Simulation summary

1. FeYAsS in P4/nmm, spins ferromagnetic: WC theoretical band-gap energy 0.00 eV
2. 27R-silicon carbide, +2% biaxial strain in the (0001) plane: DFT-r2SCAN average electron effective mass 0.38 m₀ [measured: unstrained SiC (alpha, wurtzite, P63mc): electron mass = 0.6 m_e (300 K)]
3. Föppl-structure lithium peroxide, +0.5% uniaxial strain along [11-20]: DFT-PBEsol a 3.125 Å, unit-cell edge length c 7.557 Å, mass per unit volume 2.376 g cm⁻³, avg. NN distance rNN 1.786 Å, shortest O nearest-neighbour distance 1.531 Å, maximum distance from O to its first-shell neighbors 1.531 Å [measured: unstrained LiO (P63/mmc): density = 2.3 g/cm³; unstrained LiO (P63/mmc): a = 3.164, c = 7.724 Å (diffraction)]
4. ordered Ga0.75Al0.25N in P3m1, -0.5% biaxial strain in the (0001) plane: PET-OMat-S (machine-learned potential) E_strained − E_unstrained 0.741 meV atom⁻¹, mean in-plane stress σ∥ (positive = tensile) -2.086 GPa
5. AsP, sheet, +1.5% biaxial strain in its plane: HSE06@PBE conduction band minimum below the vacuum level 3.55 eV
6. CaSnZr2O6 in Pmm2: MACE-MPA-0 (machine-learned potential) (remark: doubtful: it relaxed to a cell whose proportions differ from the given one's by over 8%) shear modulus (VRH average) 22.08 GPa, aggregate Young's modulus Y (VRH) 60.62 GPa
7. NbMo3 in Cmmm, +2% uniaxial strain along [010], other dimensions held: DFT-r2SCAN density of electronic states g(E) within roughly 0.2 eV on either side of the Fermi level 0.478 states/eV per atom, mean Fermi speed 7.339 10⁵ m/s, E_strained − E_unstrained 6.840 meV atom⁻¹, uniaxial normal stress (compression negative) 7.079 GPa
8. ZnAl2P2I2 in C2, -1% biaxial strain in the (001) plane: HSE06@PBE theoretical band-gap energy 1.83 eV